DFT results

We ran r²SCAN+rVV10 on V(110) bonded to ThO2(110) and found that its interface distance d_int is 1.44 angstrom.
We ran r²SCAN+rVV10 on LaOBr(001) [P4/nmm]/Sb2Se3(100) [Pnma] and found that its work of separation W_sep is 0.165 J/m², its shortest distance across the interface is 3.42 angstrom and its interface dipole potential is 0.0470 eV.
When the InAlP2(001)/LaSi2 interface is calculated with r²SCAN with HSE06 band edges (remark: this method failed a lab check: a barrier's change between two contacts on one III–V crystal; this method failed a lab check: a barrier's change between two nitrides or other such compounds on Si or Ge), the n-type Schottky barrier is 1.04 eV and the p-type Schottky barrier is 1.19 eV.
When the (100) facet of Ta3P (I-4, No. 82) is calculated with r2SCAN, the specific surface energy is 2.68 J/m².
When Sn(110) [I41/amd]/BaZrO3(100) [Pm-3m], lattice match 2 is calculated with r²SCAN+rVV10, the shortest distance across the interface is 2.20 angstrom and the interface dipole potential is 2.92 eV.
When beta-nickel monoaluminide is calculated with r2SCAN, the average volume per atom is 11.7 Å3/atom. In experiments on it, the volume is 11.96 Å³/atom (diffraction).
When BeF2(10-10) [P3121] on a GeO2(10-11) [P3121] substrate is calculated with r²SCAN+rVV10 with HSE06 band edges, the valence band step from GeO2 to BeF2 is -2.41 eV and the conduction band step from GeO2 to BeF2 is 3.22 eV.
We ran r²SCAN+rVV10 with HSE06 band edges on Pm-3m CsBr(110) on C2/m BaBiO3(10-1) and found that its valence band step from BaBiO3 to CsBr is -1.83 eV and its conduction band step from BaBiO3 to CsBr is 3.15 eV.
When phosphorene monolayer on a RuO2(110) electrode is calculated with r²SCAN+rVV10 with HSE06 band edges (remark: the sheet didn't stay whole; this method failed a lab check: a barrier's change between two contacts, against spectra), the n-type Schottky barrier is 0.341 eV and the p-type Schottky barrier is 1.18 eV.
When rhombohedral BaTiO3 (R3m) is calculated with r2SCAN, the K0 is 115 GPa. Measurements on BaTiO3 (R3m) find a bulk modulus of 124 GPa (rhombohedral perovskite, 175 K, high-pressure neutron powder diffraction).
We ran r²SCAN+rVV10 on P-6m2 MoP(0001) on P63mc ZnO(0001)A (remark: this method failed a lab check: work of separation) and found that its work of separation W_sep is 3.37 J/m².
We ran r²SCAN+rVV10 on bilayer SnSb2Te4 and found that its interfacial normal stiffness is 31.3 GPa/nm, its ks is 17.1 GPa/nm and its spacing between the closest atomic planes of the two layers is 2.93 angstrom.